First-principles data

With r2SCAN+rVV10, we obtain for AlSiCN (P3m1) a calculated lowest direct bandgap of 0.83 eV.
With r2SCAN+rVV10, we obtain for Cs2SnSiH6 (R3m) a calculated lowest direct bandgap of 1.70 eV.
Calculations on Li2BeSe2 (P-4m2) with HSE06 yield a calculated lowest direct bandgap of 3.50 eV.
Calculations on Tl2HgSnS4 (I-42m) with HSE06 yield a calculated lowest direct bandgap of 1.64 eV, a mass per unit volume of 6.63 g/cm³ and an energy relative to competing phases of 14 meV/atom. Experiment gives it a density of 6.876 g/cm³ (tetragonal, calculated from X-ray cell).
With HSE06, we obtain for TlLuSe2 (R-3m) a calculated lowest direct bandgap of 2.51 eV.
With PBEsol, we obtain for Li2SO4 (I-42m) a calculated lowest direct bandgap of 6.71 eV.
With HSE06, we obtain for Cs5AgCl4 (R-3m) a calculated lowest direct bandgap of 2.33 eV.
With HSE06, we obtain for Cs2MnSnCl6 (P4/mbm) a calculated lowest direct bandgap of 2.52 eV and a bandgap calculated with spin–orbit coupling (SOC) of 2.43 eV.
With r2SCAN+rVV10, we obtain for CsCl-type TlI (Pm-3m) a calculated lowest direct bandgap of 2.35 eV. As measured, TlI (Cmcm) has a band gap of 2.79 eV.
With HSE06, we obtain for KAuTe (Pmma) a calculated lowest direct bandgap of 2.16 eV.
With HSE06, we obtain for orthorhombic SiS2 (Ibam) a calculated lowest direct bandgap of 4.23 eV.
Calculations on Cs3AgGe4 (P-4m2) with HSE06 yield a calculated lowest direct bandgap of 1.37 eV.
With HSE06, we obtain for Na2LiBaH4F (I4/mcm) a calculated lowest direct bandgap of 4.15 eV.
Calculations on Cs2WS4 (P3m1) with HSE06 yield a calculated lowest direct bandgap of 2.80 eV.
With HSE06, we obtain for Cs2TlBiF6 (Fm-3m) a calculated lowest direct bandgap of 3.76 eV.
Calculations on Ca4Hg3Zn4F18 (P-1) with HSE06 yield a calculated lowest direct bandgap of 3.43 eV.
Calculations on NaLiUO4 (Pmc21) with HSE06 yield a calculated lowest direct bandgap of 3.97 eV.
Calculations on ZnHfF6 (P312) with HSE06 yield a calculated lowest direct bandgap of 8.98 eV.
With HSE06, we obtain for CsInGeTe4 (P2) a calculated lowest direct bandgap of 1.16 eV.
Calculations on ordered In0.5Al0.5Te (I4/mcm) with HSE06 yield a calculated lowest direct bandgap of 0.23 eV.
Calculations on K2PbH2S3 (P1) with HSE06 yield a calculated lowest direct bandgap of 3.02 eV.
Calculations on Mg2AlSbTe2 (Imm2) with HSE06 yield a calculated lowest direct bandgap of 2.71 eV.
With r²SCAN, we obtain for Li2SrMgSb2 (P3m1) a calculated lowest direct bandgap of 1.80 eV.
With HSE06, we obtain for GeIBr (P3m1) a calculated lowest direct bandgap of 2.84 eV.
Calculations on ScCr3Se4S2 (P-1) with HSE06 yield a calculated lowest direct bandgap of 0.76 eV and a mass per unit volume of 4.69 g/cm³.
Calculations on HgTiO3 (R3c) with HSE06 yield a calculated lowest direct bandgap of 2.79 eV.
Calculations on Lu2GeTe4 (Fd-3m) with HSE06 yield a calculated lowest direct bandgap of 1.24 eV.
With HSE06, we obtain for TiSiS4 (C2/m) a calculated lowest direct bandgap of 1.64 eV.
With HSE06, we obtain for Na5AlS4 (P-42m) a calculated lowest direct bandgap of 3.90 eV, a mass per unit volume of 1.76 g/cm³ and an energy relative to competing phases of 83 meV/atom.
With PBEsol, we obtain for NaSbS2 (R-3m) a calculated lowest direct bandgap of 1.16 eV and a bandgap calculated with spin–orbit coupling (SOC) of 0.84 eV. In experiments on NaSbS2 (alloy, Fm-3m), the smallest direct gap is 2.0 eV (film, optical absorption). In experiments on NaSbS2 (monoclinic, C2/c), the band gap is 1.73 eV (powder, 300 K, UV-Vis diffuse reflectance).
Calculations on pyrargyrite Ag3SbS3 with HSE06 yield a calculated lowest direct bandgap of 2.32 eV and a bandgap calculated with spin–orbit coupling (SOC) of 1.64 eV. In experiments on it, the optical gap is 1.93 eV (pyrargite, single crystal, 300 K, absorption edge).
Calculations on CuInSi2As4 (I-4) with HSE06 yield a calculated lowest direct bandgap of 1.35 eV, a mass per unit volume of 4.96 g/cm³ and an energy relative to competing phases of -11 meV/atom.